Computed values

HSE06@PBE run on In3Al2BN6 (Cm, No. 8) finished: calculated band gap = 2.02 eV
GW (G0W0@LDA) run on SnSiO4 (Cmmm), +1.5% biaxial strain in the (010) plane, other dimensions held finished: calculated band gap = 3.76 eV
LDA run on sodium bismuth sulfide (NaBiS2) (R-3m, No. 166), -0.8% (0001) biaxial strain finished: calculated band gap = 1.44 eV [experimental value: NaBiS2 (alloy, Fm-3m): band gap = 1.4 eV (nanostructure, optical absorption)]
PBEsol run on In4Al2P5Sb (Pm, No. 6), -3% axial strain in the [001] direction finished: calculated band gap = 0.40 eV
GFN1-xTB (tight binding) run on alpha-Si3N4 (P31c), -1.5% uniaxial strain along [0001] finished: calculated band gap = 4.64 eV [experimental value: unstrained Si3N4 (P31c): optical gap = 5.6 eV (powder, diffuse reflectance edge)]
GW (G0W0@PBEsol) run on MgCdZn2O4 (P3m1, No. 156) finished: calculated band gap = 1.26 eV
GW (G0W0@LDA) run on cubic strontium hafnate finished: calculated band gap = 5.69 eV [experimental value: band gap = 6.1 eV (cubic perovskite)]
HSE06 run on In3PAs2 (I-4m2, No. 119), -1.5% (001) biaxial strain finished: calculated band gap = 0.81 eV [experimental value: unstrained In3PAs2 (alloy, F-43m): band gap = 0.7 eV (0 K, transmission edge and photoluminescence)]
PBE run on baddeleyite titania, +2% (100) biaxial strain finished: calculated band gap = 2.07 eV [experimental value: unstrained TiO2 (phase not stated): band gap = 3.0 eV (bulk)]
PBE run on SnCdSe2 (P3m1, No. 156), with the lattice vectors of PbCdSe2 finished: calculated band gap = 0.65 eV
HSE06 run on hexagonal tungsten(VI) oxide (P6/mmm, No. 191), under 6 GPa finished: calculated band gap = 1.76 eV [experimental value: WO3 (hexagonal, P6/mmm): optical gap = 3.17 eV (nanostructure, hydrothermal nanosheet film grown with 20% ethanol, UV-Vis Tauc plot)]
r2SCAN+rVV10 run on SnCdO2 (P4mm, No. 99) finished: calculated band gap = 0.70 eV
PBEsol run on ordered Ga0.5Al0.5N (P3m1, No. 156) finished: calculated band gap = 2.74 eV
PBE0@PBE run on CdSnS2 (R3m), -1.5% uniaxial strain along [1-100] finished: calculated band gap = 0.99 eV
HSEsol run on wurtzite aluminum antimonide, initialized in the wurtzite phase finished: calculated band gap = 1.56 eV [experimental value: AlSb (phase not stated): band gap = 1.6 eV (indirect, approximate absorption edge, optical absorption)]
r²SCAN run on Ga2NP (P3m1, No. 156), +2.4% axial strain in the [0001] direction finished: calculated band gap = 0.00 eV